Task: estimate the PET-MAD-S 1.6 (machine-learned potential) result for MoTi$_5$C$_3$N$_3$ (P3m1, no. 156) (remark: without LO-TO splitting).
Answer: top optical phonon 660 cm⁻¹

Q: What does DFT-PBEsol give for NaAuBaTeSe (P2) (-1.6% uniaxial strain along [010]) (remark: without LO-TO splitting)?
A: The top optical phonon is 226 cm⁻¹.

Task: estimate the rVV10 result for GeBi2Te4 (R-3m) (on the lattice of SnBi2Te4) (remark: without LO-TO splitting).
Answer: top optical phonon 133 cm⁻¹
Measurements on unstrained GeBi2Te4 (R-3m) find a highest zone-centre phonon of 152 cm⁻¹ (single crystal, 300 K, Raman scattering).

Task: estimate the PET-OMat-S (machine-learned potential) result for CuLiSc$_4$ (Cmmm, no. 65) (remark: without LO-TO splitting).
Answer: top optical phonon 371 cm⁻¹

Task: estimate the hybrid DFT (HSE06) result for Sc$_4$Ca$_3$O$_9$ (R$\bar{3}$, no. 148) (remark: without LO-TO splitting).
Answer: top optical phonon 786 cm⁻¹

Task: estimate the DFT (r2SCAN) result for HgZnCdSe3 (Cc) (+1% uniaxial strain along [010]) (remark: without LO-TO splitting).
Answer: top optical phonon 205 cm⁻¹

Task: estimate the rVV10 result for 1T-tantalum diselenide (-1% [1$\bar{1}$00] uniaxial strain) (remark: without LO-TO splitting).
Answer: top optical phonon 252 cm⁻¹

Task: estimate the DFT-PBEsol result for Rh$_9$V$_2$Hf (P$\bar{3}$m1, no. 164) (-0.8% biaxial strain parallel to (0001)) (remark: without LO-TO splitting).
Answer: top optical phonon 280 cm⁻¹